monoclinic K2NaRbAg2Bi2 [#6]
functional: BLYP
volume: 38 Å³ per atom

cubic Be2RuH6 [#225]
functional: DD-PBE0
calculated smallest direct gap: 3.916 eV

monoclinic TiNbSi2 [#12]
functional: PET-MAD-S 1.6 (machine-learned potential)
shear modulus (Hill average): 54.25 GPa
Young's modulus (Hill average): 143.8 GPa
Poisson's ratio (Hill average): 0.325
longitudinal speed of sound in a polycrystal: 6.241 km/s
transverse speed of sound in a polycrystal: 3.177 km/s
elastic Debye temperature: 427.8 K

tetragonal SrSnP [#129]
functional: r2SCAN+rVV10
calculated band gap: 0.0 eV
measured: band gap = 0 eV (a metal, no gap)

monoclinic Ba2Ag2S2Se [#12], -1.5% (001) biaxial strain
functional: SCAN
calculated band gap: 1.4 eV

orthorhombic InAlAsSb [#25], [010] axis strained uniaxially by +2.4%
functional: HISS+SOC
volume: 28 Å³ per atom

hexagonal HfPt2Ga [#194]
functional: BLYP
density of states within about 0.2 eV of the Fermi level: 0.485 states/eV per atom

rhombohedral Sc3In3AlN7 [#160]
functional: MGGAC
calculated smallest direct gap: 1.870 eV

GaAlN2 [R3m], +2.4% biaxial strain in the (0001) plane
functional: DFT (r2SCAN)
energy relative to the unstrained cell: 18.16 meV/atom
mean in-plane stress, positive in tension: 10.80 GPa

tetragonal In3GaBi4 [#121]
functional: DFT (r2SCAN)
volume: 37 Å³ per atom

cubic Fe4AlGe3 [#229]
functional: PBEsol+DMFT
largest lasting moment of a d shell in the paramagnet: 0.143 μB
largest instantaneous moment of a d shell: 1.634 μB
mass enhancement of the quasiparticles: 1.324

Au2TeSe [Cmc21]
functional: vdW-DF3-opt1
calculated band gap: 0.0 eV

rhombohedral Ga5P4Bi [#160]
functional: DFT (PBEsol)
lowest optical phonon at the zone centre (negative if imaginary): 26.81 cm⁻¹

MoAl7 [P2/m]
functional: TPSS
volume: 16 Å³ per atom

BaWO4 [I41/amd]
functional: DFT (PBEsol)
remark: without LO-TO splitting
top optical phonon: 940 cm⁻¹
measured: BaWO4 (scheelite, tetragonal, I41/a): highest zone-centre phonon = 924 cm⁻¹ (powder, Raman)

HfCuIn [P63mc]
functional: hybrid DFT (HSE06)
calculated band gap: 0.0 eV